Simulation summary

O2Ti(B) by r2SCAN -> volume 11.9 Å³ per atom [observed: TiO2 (P42/mnm): volume 10.41 Å³/atom (diffraction)]